Simulation summary

1. GeSi3 (space group I-42d), -3% uniaxial strain along [100]: MACE-MPA-0 (machine-learned potential) E(ε) − E(0) 4.702 meV per atom, σ_uniaxial (tensile > 0) -2.313 GPa
2. CuAlSTe (space group I212121): PET-OMAD-S (machine-learned potential) cell volume per atom 22.1 Å3/atom
3. ZrAuLi2 (space group Pmm2): MS2 heat of formation -0.18 eV per atom
4. lead(II) zirconate (space group R-3): DFT (LDA) (remark: doubtful: it includes the strain energy of another functional's geometry) heat of formation -2.78 eV per atom
5. Ca2IrInN (space group P4/mmm): PET-OMat-S (machine-learned potential) heat of formation -0.58 eV per atom
6. LaCu2InO4 (space group P-3m1): DFT (LDA) (remark: without LO-TO splitting) ω_max(Γ) 729 cm-1
7. YZnAsO (space group P4/nmm): GW (G0W0 from HSE06) computed band gap 1.99 eV [experimental value: band gap = 1.9 eV (optical)]
8. K4SSe (space group R-3m): EV93 (remark: doubtful) orientationally averaged effective hole mass (harmonic average) 3.552 mₑ
9. NiAuBi3 (space group P2_1/m): optB86b-vdW cell volume per atom 24.6 Å3/atom
10. NiAl4Si (space group P4/mmm): LAK D(E) averaged from about 0.2 eV below to about 0.2 eV above E_F 0.287 states/eV per atom
11. ordered CdSn0.5Si0.5P2 (space group I-4), -2.4% biaxial strain parallel to (110): DFT (PBEsol) lowest zone-centre optic mode frequency (negative when imaginary) 54.74 cm-1
12. Rb2KNa3F6 (space group C2): DFT (PBEsol) (remark: doubtful: the cell and its end members may not have kept one structure) excess enthalpy over a mechanical mixture of Immm RbNa2F3 and Immm RbK2F3 13.69 meV per atom
13. TiNbMoIr (space group F-43m): hybrid DFT (HSE06) second-order elastic constant C44 95.34 GPa, Poisson's ratio ν_H in the Hill approximation 0.292, polycrystalline longitudinal sound velocity 5.986 km/s, S-wave velocity of the polycrystalline material 3.245 km/s, Debye temperature from elastic constants 432.2 K
14. ZrAgAl (space group P-6m2), [0001] axis strained uniaxially by -1.5%: SOGGA (remark: without LO-TO splitting) ω_max(Γ) 314 cm-1
15. ordered In0.8Ga0.2N (space group C2/m): HISS computed band gap 2.25 eV [experimental value: In0.8Ga0.2N (alloy, P63mc): band gap = 0.98 eV (film, 10 K, photoluminescence)]
16. Nb6NiPt (space group Pm-3): hybrid DFT (HSE06) computed band gap 0.00 eV